When the (110) surface of ScHfRuCo in P4mm (4.5 Å film) is calculated with PBEsol, the computed band gap is 0.00 eV.
We ran HSE06 on ordered Ta0.5Nb0.5C(001) in I41/amd, No. 141 (11.1 Å thick) and found that its computed band gap is 0.00 eV.
We ran PBEsol on ordered MnAl2.5Ga0.5 in Cmmm, No. 65 and found that its average DOS within approximately ±0.4 eV of the Fermi level is 0.422 states/eV per atom, its spin polarisation near the Fermi level is 3.22 %, its Voigt–Reuss–Hill shear modulus is 78.37 GPa, its E_Hill is 194.3 GPa, its highest Gamma-point phonon wavenumber of the calculated cell is 428.4 cm⁻¹ and its largest atomic spin magnetic moment is 1.906 μ_B.
We ran r2SCAN on ScAg2Zn(001) in Cmcm, No. 63 (9.2 Å thick) and found that its E_vac − EF is 4.21 eV.
We ran PBEsol on S_N (next to 2 Al and 2 Ga) in YGa2AlN4 in Pmm2, No. 25 (25% S-doped) and found that its computed largest Eg near the Fermi energy is 1.105 eV and its computed occupied-unoccupied gap is 0.000 eV.
When Mn_Ni (site 3 of 3) in WNi7 in P-6m2, No. 187 (1 of 21 replaced) is calculated with WC (remark: doubtful: it includes the strain energy of another functional's geometry), the substitution energy is 0.30 eV.
When YHOSe(100) in P21/m, No. 11 (10.3 Å thick) is calculated with SevenNet-l3i5+D3(BJ) (machine-learned potential), the surface energy is 0.62 J/m2.
When a (110)-cut slab of Ba3Ag5 (thickness ≈ 9 Å, La substituted for the outermost Ba) is calculated with PBEsol, the average nearest-neighbor distance ⟨dNN⟩ is 2.912 Å, the vertical distance between the top and bottom atoms is 6.874 Å and the dNN between a substituted site and the rest of the film is 2.973 Å.
We ran HSE12s on Hf_Ti in MoSi2-type Ti2Pd (1 of 18 replaced) and found that its average DOS within approximately ±0.4 eV of the Fermi level is 0.545 states/eV per atom.
We ran r2SCAN+D3(BJ)-ATM+SOC on Li_Mg (site 2 of 2) in Mg2ScWO6 in R3, No. 146 (1 of 8 replaced) (remark: doubtful: it includes the strain energy of another functional's geometry) and found that its substitution energy is -0.02 eV.
When neutral Va_Ag (site 1 of 7) in Ag14GaSn in Amm2, No. 38 (32-atom cell, μi = μi(pure element)) is calculated with LDA (remark: doubtful: it includes the strain energy of another functional's geometry), the defect formation energy is 1.32 eV.
When V11Co in Immm, No. 71 is calculated with PET-OMat-S (machine-learned potential) (remark: without LO-TO splitting), the highest phonon wavenumber at q = 0 (without LO–TO splitting) is 284 cm⁻¹.
We ran HSE06 on Ru3Co2Ni(11-20) in P3m1, No. 156 (7.9 Å thick) and found that its net spin moment is 1.11 μ_B/atom.
When Ni_Au in auricupride (AuCu3) (1 of 8 replaced) is calculated with HISS, the average DOS within approximately ±0.4 eV of the Fermi level is 0.201 states/eV per atom.
When the (100) surface of Ta4W in I4/m (7.3 Å film) is calculated with rVV10, the average DOS within approximately ±0.2 eV of the Fermi level is 0.995 states/eV per atom.
When Hf6SnC(11-20) in R-3, No. 148 (12.7 Å thick) is calculated with MS0 (remark: doubtful: it includes the strain energy of another functional's geometry), the surface energy is 1.99 J/m2.
When AlBP2(100) in Pmn21, No. 31 (12.1 Å thick) is calculated with r2SCAN, the valence band maximum below the vacuum level is 5.41 eV.
We ran r2SCAN on YPdBi2(100) in P4/nmm, No. 129 (9.2 Å thick) and found that its E_vac − EF is 3.93 eV.
When Ir_Nb (6-fold site) in Nb3Si2 in P4/mbm, No. 127 (16.7% Ir-doped) is calculated with PBEsol (remark: doubtful: the average over energy may be far from the value at the Fermi level itself, and can even change the other way), the average DOS within approximately ±0.4 eV of the Fermi level is 0.633 states/eV per atom.
In experiments on undoped Ba3V2O8 (R-3m), the band gap is 3.8 eV (powder, diffuse reflectance). We ran LC-ωPBE on Zr_Ba (6-fold site) in gurimite (Ba3V2O8) (8.33% Zr-doped) (remark: doubtful: the cell's symmetry or starting geometry may have kept it from a lower structure) and found that its computed largest Eg near the Fermi energy is 6.070 eV, its computed occupied-unoccupied gap is 6.070 eV and its largest atomic spin magnetic moment is 1.225 μ_B.
We ran HSE06 on ordered BeHg0.5Zn0.5Te2(11-20) in P3m1, No. 156 (8.3 Å thick) and found that its computed band gap is 2.46 eV.
When Ge_Ga (site 2 of 2) in ordered Ga0.375Al0.625As in Pmm2, No. 25 (1 of 6 replaced) is calculated with HSE06, the computed largest Eg near the Fermi energy is 1.350 eV and the computed occupied-unoccupied gap is 0.000 eV.
When a (010) film of TaWMo2 (about 9 Å thick (on the ordered crystal's own axes), with Ru for the outermost Mo) is calculated with HISS+SOC, the average DOS within approximately ±0.2 eV of the Fermi level is 0.577 states/eV per atom.
When Fe13Ga3 in Amm2, No. 38 is calculated with PBEsol+DMFT, the computed band gap is 0.00 eV.
When Zr4WZn3(110) in P4/mmm, No. 123 (4.7 Å thick) is calculated with r2SCAN, the E_vac − EF is 4.01 eV.
We ran r2SCAN on the (100) surface of Y2Sc2CSb2 in I4/mmm (11.1 Å film) and found that its surface energy is 1.12 J/m2.
We ran HSE06 on LaAg2Zn2 in I4/mmm, No. 139 and found that its average DOS within approximately ±0.2 eV of the Fermi level is 0.594 states/eV per atom.
We ran PBEsol on the (010) surface of Pd13Sn2 in P-1 (11.9 Å film) and found that its E_vac − EF is 4.79 eV.
We ran HSE06 on LaCo2 in Fd-3m, No. 227 (remark: doubtful) and found that its average DOS within approximately ±0.4 eV of the Fermi level is 0.812 states/eV per atom, its spin polarisation near the Fermi level is -53.73 % and its largest atomic spin magnetic moment is 1.543 μ_B.
We ran r2SCAN on neutral Va_Cd in CdZn2Se2Te in P3m1, No. 156 (simulation box of 24 atoms) and found that its mean radial displacement of the defect's first coordination shell (positive outward) is -0.223 Å and its maximum change in position of a host atom is 0.236 Å.
We ran r2SCAN on Ta4V4Pd in Cm, No. 8 and found that its theoretical density is 12.25 g/cc, its average nearest-neighbor distance ⟨dNN⟩ is 2.654 Å, its cell length a is 13.19 Å, its b lattice parameter is 3.209 Å, its cell length c is 9.316 Å and its lattice angle β of the conventional cell is 134.7 deg.
We ran SCAN+rVV10 on Ti6O7 in C2/m, No. 12 and found that its average DOS within approximately ±0.4 eV of the Fermi level is 0.385 states/eV per atom.